Compound, Space group, Case, experimental value, Functional, Remark, Volume [Å³/atom]
FeSi2, P4/mmm, +0.75% uniaxial strain along [100], unstrained FeSi2 (P4/mmm): volume = 12.47 Å³/atom (diffraction), LAK, -, 12.4
Ni2NH, P-4m2, -, -, PET-MAD-S 1.6 (machine-learned potential), -, 8.4
In5BN6, Cm, -, -, DFT-PBE, -, 14.3
EuSrO2, P4/mmm, -, -, DFT-PBE, -, 16.9
K2TaNbO6, Pm, +1.5% uniaxial strain along [001], -, PET-OMat-S (machine-learned potential), -, 13.4
Bi2Sb2S3Te3, R3m, -, -, PBE+D3(BJ), -, 28.2
Pt2SSe2Te, P3m1, -, -, DFT (LDA), -, 20.1
KRuMnAs2, I-4m2, -, -, PET-OMat-S (machine-learned potential), -, 21.6
TiRuO4, Pmn21, [001] axis strained uniaxially by -2.25%, -, DFT-PBEsol, -, 10.3
In3AlGa2N6, P31m, -, -, MACE-MPA-0 (machine-learned potential), -, 13.6
2H-CuGaO2, P63/mmc, -1.5% (0001) biaxial strain, unstrained CuGaO2 (R-3m): volume = 11.32 Å³/atom (diffraction), DFT-PBEsol, -, 10.7
VO2, Pmc21, 3 GPa, VO2 (P21/c) at ambient pressure: volume = 9.84 Å³/atom (diffraction), PET-OMat-S (machine-learned potential), not the ground state; doubtful: it relaxed to a cell whose proportions differ from the given one's by over 8%, 11.1
MgZnO2, Pmm2, -, -, DFT-PBE, -, 12.4
ZnSiN2, R3m, -, -, DFT-PBEsol, -, 10.5
FeSb2S4, Pnma, 3 GPa, FeSb2S4 (Pnma) at ambient pressure: volume = 21.77 Å³/atom (diffraction), PET-OMAD-S (machine-learned potential), -, 18.2
cubic WO3, -, -, WO3 (P21/c): volume = 13.24 Å³/atom (diffraction), WC, -, 13.7